Calculated properties

Q: What does DFT (r2SCAN) give for cubic SnOs$_{2}$Ti [Fm-3m] (using the TiOs$_{2}$Ge cell parameters)?
A: The density of electronic states g(E) within roughly 0.2 eV on either side of the Fermi level is 0.037 states/eV per atom.

Task: estimate the DFT (r2SCAN) result for Cs2VMnF6 [Fm-3m] (on the lattice of Rb2VMnF6) (remark: without LO-TO splitting).
Answer: highest phonon wavenumber at q = 0 (without LO–TO splitting) 487 cm⁻¹

Q: What does DFT-PBEsol give for SrO2 [Cmcm]?
A: The static dielectric constant is 7.0.

Q: What does AM05 give for hexagonal Ru$_{6}$ScP$_{4}$ [P-6m2]?
A: The density of electronic states g(E) within roughly 0.4 eV on either side of the Fermi level is 0.465 states/eV per atom.

Task: estimate the r²SCAN+D3(BJ) result for trigonal Ge$_{3}$S$_{4}$Se$_{2}$ [P3m1].
Answer: volume per atom 20.8 A^3/atom

Task: estimate the SG4 result for Cd2Zn2S3Te [R3m].
Answer: elastic stiffness coefficient c$_{44}$ 12.00 GPa, polycrystalline Poisson's ratio ν (Hill average) 0.366, polycrystalline longitudinal sound velocity 4.020 km s⁻¹, polycrystalline transverse sound velocity 1.848 km s⁻¹ and Debye temperature (elastic) 215.3 K

Q: What does DFT-PBEsol give for orthorhombic TiZr$_{7}$C$_{2}$N$_{2}$ [Imm2]?
A: The volume per atom is 15.7 A^3/atom.

Q: What does PET-OMat-S (machine-learned potential) give for Cu3AsTe4 [I-42m]?
A: The E$_{form}$ is -0.05 eV per atom.

Q: What does hybrid DFT (HSE06) give for tetragonal HfCs$_{2}$Br$_{4}$I$_{2}$ [I4/mmm]?
A: The calculated bandgap is 3.67 eV.

Q: What does r²SCAN+SOC give for rhombohedral InCa$_{2}$KBr$_{6}$ [R3]?
A: The E$_{form}$ is -2.03 eV per atom.

Task: estimate the DFT-PBEsol result for In2Ga3As2Sb3 [R3m] (-1% biaxial strain in the (10-10) plane).
Answer: energy relative to the unstrained structure 1.653 meV/atom and mean in-plane stress (negative in compression) -0.995 GPa

Task: estimate the r²SCAN+D3(BJ)-ATM result for trigonal In$_{4}$PAsSb$_{2}$ [P3m1].
Answer: volume per atom 30.7 A^3/atom

Measurements on GeO2 (rutile-type, P42/mnm) find a highest zone-centre phonon of 873 cm⁻¹ (300 K, micro-Raman spectroscopy).
Q: What does DFT-PBEsol give for tetragonal germanium oxide [I4$_{1}$/amd] (remark: without LO-TO splitting)?
A: The highest phonon wavenumber at q = 0 (without LO–TO splitting) is 797 cm⁻¹.

Q: What does r²SCAN+D3(BJ)-ATM give for monoclinic InSbF$_{6}$ [C2/m] (remark: doubtful: it includes the strain energy of another functional's geometry)?
A: The E$_{form}$ is -2.55 eV per atom.

Q: What does DFT (r2SCAN) give for orthorhombic AlCuW [Imma] (using the TaCuAl cell parameters)?
A: The electron-phonon resistivity at 300 K is 40.4 micro-ohm cm.

Q: What does HSE06+D3(BJ) give for triclinic Bi$_{2}$AsPSe$_{8}$ [P1]?
A: The calculated bandgap is 0.91 eV.

Q: What does rSCAN give for triclinic ordered InSe$_{2.5}$S$_{0.5}$ [P1]?
A: The calculated bandgap is 0.83 eV.

Task: estimate the HSE03 result for CoPt8 [I4/mmm] (-0.75% biaxial strain in the (001) plane).
Answer: density of electronic states g(E) within roughly 0.2 eV on either side of the Fermi level 0.697 states/eV per atom, spin polarisation in the vicinity of the Fermi level 2.54 %, largest on-site spin moment 2.523 μ_B, energy relative to the unstrained structure 1.306 meV/atom and mean in-plane stress (negative in compression) -1.933 GPa

Task: estimate the DFT (r2SCAN) result for tetragonal VW$_{2}$Ta$_{3}$ [P4/mmm].
Answer: lattice parameter a 3.214 Å, lattice parameter c 9.565 Å, ρ$_{calc}$ 16.16 g/cm^3 and mean nearest-neighbour distance 2.770 Å

When LaGaO3 (orthorhombic perovskite, Pnma) is measured, the band gap is 4.4 eV.
Q: What does hybrid DFT (HSE06) give for rhombohedral lanthanum gallium oxide [R-3c]?
A: The calculated bandgap is 5.50 eV.

Task: estimate the DFT (LDA) result for orthorhombic IrCoNb$_{2}$Zr$_{2}$Si$_{4}$ [C222].
Answer: net spin moment 0.10 μ_B/atom

Task: estimate the DFT-PBEsol result for InAl4As3P2 [Imm2].
Answer: polycrystalline longitudinal sound velocity 5.814 km s⁻¹, polycrystalline transverse sound velocity 3.214 km s⁻¹ and Debye temperature (elastic) 375.8 K

Task: estimate the DFT-PBEsol result for tetragonal Mo$_{2}$Hf$_{2}$CN$_{3}$ [P4/mmm].
Answer: volume per atom 10.7 A^3/atom

Task: estimate the r²SCAN-L result for Hf3NbC4 [Pmmm].
Answer: E$_{form}$ -1.02 eV per atom